| Crystal | Symmetry | System | experiment | Method | Remark | Result |
|---|---|---|---|---|---|---|
| C46H44N6O2 | P-1 | - | - | rVV10 | doubtful | m_e* 1.09 m_0 |
| C2N2S2Se | Pnma | at 0.5 GPa | - | DD-RSH-CAM | - | theoretical band gap 4.25 eV |
| Zr4MoIr3 | I4/mmm | - | - | DFT-HSE06 | - | theoretical band gap 0.00 eV |
| YCdAsO | P4/nmm | on the lattice of YZnAsO | - | DFT-HSE06 | - | m_e* 0.87 m_0 |
| double perovskite Ba2MnWO6 | - | - | ordered moment = 4.5 μB (cubic double perovskite, for Mn, 2 K, neutron powder diffraction) | MS2 | not the ground state | maximum atom-resolved spin moment 4.471 μ_B |
| Be2SbN3 | Cmc21 | - | - | PET-OMat-S (machine-learned potential) | - | atomic volume 9.9 A^3/atom |
| K2SnSeTe | P2_1/m | - | - | DFT-r2SCAN | - | Im(ñ) at 589 nm 0.834; index of refraction at 193 nm 1.352; Im(ñ) at 193 nm 1.372 |
| Co-Cu-Ni compound CoCu3Ni3 | Imm2 | - | - | DFT-r2SCAN | - | magnetic moment 0.45 μ_B/atom |
| ordered Ge0.5Sn0.5O2 | C2 | at 7.5 GPa | - | PET-MAD-S 1.6 (machine-learned potential) | - | atomic volume 13.3 A^3/atom |
| AlB2-type MgB2 | - | - | - | DFT-PBEsol | - | power reflection coefficient at 589 nm 40.74 %; Im(ñ) at 589 nm 1.939; index of refraction at 193 nm 2.629; Im(ñ) at 193 nm 1.322 |
| Mg2NbO3 | P-3m1 | on the lattice of Mg2VO3 | - | rSCAN | - | electronic DOS in a window of about ±0.2 eV centered on the Fermi energy 0.151 states/eV per atom |
| ordered AgInS0.5Te1.5 | C2 | at 6 GPa | - | HSEsol | - | theoretical band gap 1.35 eV |
| RbCuF6 | R-3m | - | - | rSCAN | - | theoretical band gap 0.98 eV |
| Os6BSi2 | P-62m | - | - | DFT-PBEsol | - | lowest ω_opt(Γ) (< 0 if imaginary) 69.82 1/cm |
| Ti2Co3Zn | P-3m1 | - | - | DFT-PBEsol | - | E_f -0.41 eV atom⁻¹ |
| LaHfPO6 | P312 | on the lattice of LaHfSbO6 | - | HSE12s | - | m_e* 0.55 m_0 |
| C4H6Cl10Si4 | P-1 | - | volume = 18.94 Å³/atom (293 K, diffraction) | rVV10 | - | atomic volume 18.3 A^3/atom |
| In3Ag2Co2Sb3 (indium silver cobalt antimonide) | P3m1 | -2.4% uniaxial strain along [1-100] | - | DFT-PBEsol | - | electronic DOS in a window of about ±0.2 eV centered on the Fermi energy 0.536 states/eV per atom; E_strained − E_unstrained 2.015 meV atom⁻¹; uniaxial stress σ (positive in tension) -1.360 GPa |
| YTaN2 (yttrium tantalum nitride) | P3m1 | P3m1 order with 12% unlike pairs | - | DFT-r2SCAN | - | electronic DOS in a window of about ±0.4 eV centered on the Fermi energy 0.285 states/eV per atom; energy relative to the ordered P63/mmc structure 260.5 meV atom⁻¹ |
| Y3ScBi4O12 (yttrium scandium bismuth oxide) | Pm | - | - | DFT-r2SCAN | - | m_e* 0.92 m_0 |
| Y-Au compound Y8Au | P-62m | - | - | PBEsol+SOC | - | electronic DOS in a window of about ±0.2 eV centered on the Fermi energy 1.152 states/eV per atom |
| Pb2SiO4 | Pnma | - | Pb2SiO4 (C2): volume = 16.01 Å³/atom (diffraction) | DFT-r2SCAN | - | atomic volume 15.4 A^3/atom |
| Na3SF | Pm-3m | - | - | DSH | - | theoretical minimum direct energy gap 4.935 eV; median optical transition energy 8.834 eV |
| Ni4CoCu3O8 (nickel cobalt copper oxide) | R-3m | - | - | DFT-PBEsol | - | crystal density 6.320 g/cc; average nearest-neighbor distance 1.804 Å; unit-cell parameter a 5.768 Å; lattice parameter c 16.75 Å; mean Ni-site bond distance (CN = 2) 1.759 Å |
| MgLi2SiS2Se2 | C2 | - | - | PET-MAD-S 1.6 (machine-learned potential) | - | compression modulus 42 GPa |
| Y3ScGa2Se6 (yttrium scandium gallium selenide) | Cm | +1.6% biaxial strain in the (100) plane | - | DFT (LDA) | - | electronic DOS in a window of about ±0.4 eV centered on the Fermi energy 0.494 states/eV per atom |
| Mn-Au compound MnAu5 | Pmmn | -2.4% biaxial strain in the (100) plane | - | DFT-PBEsol | - | atomic volume 16.5 A^3/atom |
| C16H11IS | P1 | - | - | rVV10 | doubtful | m_e* 3.17 m_0 |
| chalcopyrite MgSiAs2 | I-42d | +2.25% shear strain between [100] and [001] | - | DFT-r2SCAN | - | median optical transition energy 4.529 eV; E_strained − E_unstrained 1.769 meV atom⁻¹; shearing stress 1.078 GPa |
| FeAlSi2 (iron aluminum silicide) | Cmcm | - | - | revTPSS | - | electronic DOS in a window of about ±0.2 eV centered on the Fermi energy 0.357 states/eV per atom |
| C4H9PO4Se | Pc | - | - | HSE06+D3 | - | unit-cell parameter a 7.363 Å; length of lattice vector b 5.190 Å; lattice parameter c 13.49 Å; crystal density 1.785 g/cc; average nearest-neighbor distance 1.252 Å; β angle of the conventional unit cell 123.5 deg |
| MgAuP (magnesium gold phosphide) | P6_3/mmc | - | - | DFT (LDA) | - | atomic volume 17.7 A^3/atom |